DFT results

monoclinic VInO2 [C2/m] by r²SCAN+U → atomic volume 13.0 A^3/atom
orthorhombic Cd2AuMg3 [Cmmm] by r2SCAN → atomic volume 19.5 A^3/atom
Zr3PbO [Cmcm] by r2SCAN → atomic volume 18.7 A^3/atom
hexagonal In3Ag2Sr [P6/mmm] by r2SCAN → atomic volume 24.6 A^3/atom
monoclinic CuDy2Ge2O8 [Cm] by r2SCAN → atomic volume 11.8 A^3/atom
CuAu-ordered GaAlAs2 [P-4m2] by r²SCAN+rVV10 → atomic volume 22.6 A^3/atom
CaPdPb [Pnma] by r2SCAN → atomic volume 23.8 A^3/atom; vs experiment: CaPdPb (P-62m): volume 23.00 Å³/atom (diffraction)
tetragonal SnY2Se [I41/amd] by r²SCAN+rVV10 → atomic volume 27.0 A^3/atom
olivine ZnEr2S4 by r²SCAN+rVV10 → atomic volume 23.1 A^3/atom
orthorhombic AgGePS [Pca21] by r2SCAN → atomic volume 21.5 A^3/atom
orthorhombic Ta2HgO6 [Pbcn] by r²SCAN+rVV10 → atomic volume 12.7 A^3/atom
CdGaSbTe [R3m] by r2SCAN → atomic volume 31.9 A^3/atom